Calculations on a (11-20)-oriented surface of anti-NiAs-type niobium nitride (film thickness 4.5 Å) with r2SCAN yield a D(E) averaged from about 0.2 eV below to about 0.2 eV above EF of 0.647 states/eV per atom.
Calculations on a (110)-oriented surface of cubic TlAs in F-43m, no. 216 (film thickness 9.0 Å) with PBEsol (remark: doubtful: it includes the strain energy of another functional's geometry) yield a specific surface energy of 0.39 J/m2.
With PBEsol+D3, we obtain for O on the N site (site 2 of 6) in trigonal InAl5N6 in P3m1, no. 156 (16.7% O substitution) (remark: doubtful) a total spin moment per cell of 0.090 μ_B and a highest spin moment of any atom of 0.010 μ_B.
Calculations on Sc3InN4 in Pm-3m with MS2 yield a shear modulus (VRH average) of 146.7 GPa, an isotropic Young's modulus in the Voigt–Reuss–Hill (VRH) scheme of 356.2 GPa, a mixing enthalpy with respect to Fm-3m InN and Fm-3m ScN of 41.58 meV atom⁻¹, a Hill-averaged Poisson ratio of 0.214, an aggregate compressional wave velocity VP of 8.643 km/s and a transverse sound velocity vt of the polycrystalline aggregate of 5.214 km/s.
Calculations on ZrTiSi2 in Pmn21 with PET-OMat-S (machine-learned potential) yield a formation enthalpy of -0.84 eV atom⁻¹.
Calculations on a (10-10)-oriented surface of trigonal WMoSi2 in P-3m1, no. 164 (film thickness 5.4 Å) with PW91 yield an electron work function of 4.69 eV.
Calculations on a neutral Zr-on-Ta antisite (site 2 of 2) in HfZrTa2S8 in P2/m (24-atom cell, from the pure elements) with AM05 (remark: doubtful: it includes the strain energy of another functional's geometry) yield an energy of formation of -1.44 eV.
With PBE0@PBE, we obtain for a sheet of orthorhombic GeS in Pnma (2 layers) an E_vac − E_VBM of 5.62 eV. When GeS (orthorhombic layered, Pnma) is measured, the ionisation energy is 5.74 eV (XPS).